{"formula": "cubic LaAlO3", "xc": "LDA", "cell volume per atom [Å3/atom]": 10.5, "measured": "volume = 11.08 Å³/atom (diffraction)"}
{"formula": "Ag4CuAu3Sb4", "sg": "I-42m", "xc": "r2SCAN", "wavenumber of the lowest-lying optical phonon at the Brillouin zone centre (negative if imaginary) [cm-1]": 18.87}
{"formula": "Mg2PdNi", "sg": "P4/mmm", "xc": "PBEsol", "cell volume per atom [Å3/atom]": 14.6}
{"formula": "Pb5SnS2Te4", "sg": "Pm", "xc": "r2SCAN", "remark": "without LO-TO splitting", "ω_max(Γ) [cm-1]": 179}
{"formula": "ordered Cd0.2Zn0.8Se0.2Te0.8", "sg": "Imm2", "xc": "DD-r2SCANH+SOC", "calculated bandgap energy [eV]": 1.99}
{"formula": "Cd4Co", "sg": "I4/m", "xc": "vdW-DF3-opt2", "cell volume per atom [Å3/atom]": 18.9}
{"formula": "CaIn2Ga2", "sg": "P-3m1", "xc": "PET-OMAD-S (machine-learned potential)", "remark": "without LO-TO splitting", "ω_max(Γ) [cm-1]": 192}
{"formula": "YAg", "sg": "Cmcm", "xc": "HSE06", "formation energy from the elements [eV per atom]": -0.31, "measured": "YAg (Pm-3m): formation enthalpy = -53.6 kJ/mol"}
{"formula": "LiGaSTe", "sg": "Cc", "xc": "SevenNet-l3i5 (machine-learned potential)", "formation energy from the elements [eV per atom]": -0.81}
{"formula": "Rb2NaInCl4", "sg": "P2/m", "xc": "r2SCAN", "frequency of the highest optical mode at Γ in the computed cell [cm-1]": 166.5}
{"formula": "ZnSbAs", "sg": "P3m1", "case": "constrained to the HgSbAs lattice", "xc": "r2SCAN", "wavenumber of the lowest-lying optical phonon at the Brillouin zone centre (negative if imaginary) [cm-1]": 27.30}
{"formula": "BaLaAg2Sb2", "sg": "P-3m1", "case": "constrained to the BaLaPd2Sb2 lattice", "xc": "r2SCAN", "average nearest-neighbor distance [Å]": 2.922, "average nearest-neighbor distance at the 3-coordinate Ag site [Å]": 2.675}